Formula  Space group  Case  Functional  V/N [Å³/atom]  experimental value
SiO2  P41212  at 4 GPa  DFT (PBE)  13  SiO2 (P41212) at ambient pressure: volume 14.11 Å³/atom (10 K, diffraction)
Pd3Bi2Se2  C2/m  (100)-plane biaxial strain: -1%  DFT (PBE)  23  -
rutile TiO2  P42/mnm  +0.75% uniaxial strain along [001]  WC  10  unstrained TiO2 (P42/mnm): volume 10.39 Å³/atom (300 K, diffraction)
GaI3O9  P63  -  CHGNet 0.3.0 (machine-learned potential)  15  volume 14.56 Å³/atom (290 K, diffraction)
rock-salt CaSe  -  -1.2% [111] uniaxial strain  DFT (LDA)  24  -
NbAs2  I4/mmm  -  PBE+D3(BJ)  16  NbAs2 (C2/m): volume 18.01 Å³/atom (295 K, diffraction)
Ba2SrCaTi4O12  I4/mmm  -  SevenNet-0 (machine-learned potential)  13  -
NbPtS4  P2/m  -  GFN1-xTB (tight binding)  16  -
GeTi3O8  R3m  (0001)-plane biaxial strain: +1.2%  rigid-ion Morse (force field)  23  -
hcp Os  -  under 2.5 GPa pressure  PET-MAD-S 1.6 (machine-learned potential)  14  Os (P63/mmc) at ambient pressure: volume 13.99 Å³/atom (diffraction)
NaZnP  P4/nmm  -1.5% [001] uniaxial strain  PET-OMAD-S (machine-learned potential)  18  -
Zr3Cd  Pm-3m  -  DFT (PBE)  22  -
MnFe5  P-3m1  (0001)-plane biaxial strain: +1.5%  MEAM (force field)  12  -
SnSi11  Cm  (001)-plane biaxial strain: +1.5%  GFN1-xTB (tight binding)  23  -
ordered GaP0.375As0.625  P2  -  DFT (r2SCAN)  22  -
HfOS  P213  +1.5% biaxial strain in the (001) plane  PET-MAD-S 1.6+D3(BJ) (machine-learned potential)  15  -
InGaAlP3  Imm2  (001)-plane biaxial strain: +3%  DFT (PBE)  23  -
ordered In0.5Al0.5N  R3m  under 3 GPa pressure  revPBE  13  -
V3B4  Immm  -  DFT (PBEsol)  8  volume 8.62 Å³/atom (295 K, diffraction)
NbWS2Se2  P-6m2  (0001)-plane biaxial strain: +2%  GFN1-xTB (tight binding)  18  -
Mg3Al2N4  C2/c  +1.5% [001] uniaxial strain  PET-MAD-S 1.6 (machine-learned potential)  11  -
Mn5CuSb2  I4/mcm  -  DFT (PBE)  15  -
ZnMn2Se4  Fd-3m  -  DFT (PBEsol)  20  -
Pb3ZrTi2O9  Pmm2  (001)-plane biaxial strain: +2%  DFT (PBEsol)  13  -
ordered Si0.5Ge0.5  P-3m1  (0001)-plane biaxial strain: +3%  GFN1-xTB (tight binding)  24  -
ZrCd2  I4/mmm  (001)-plane biaxial strain: +1.5%  DFT (PBEsol)  21  -
CSn3  Pm  -  PET-OMAD-S (machine-learned potential)  24  -
Co3Ta2Si4  P-3m1  -  DFT (PBEsol)  14  -
FeMoPAs  P3m1  -  MACE-MPA-0 (machine-learned potential)  14  -
ordered Ta0.5Nb0.5N  P3m1  -  DFT (r2SCAN)  13  -
CoNi4Cu5  P-6m2  under 10 GPa pressure  DFT (PBEsol)  10  -
SnGe3  P-4m2  -1% biaxial strain in the (100) plane  PET-OMAD-S (machine-learned potential)  25  -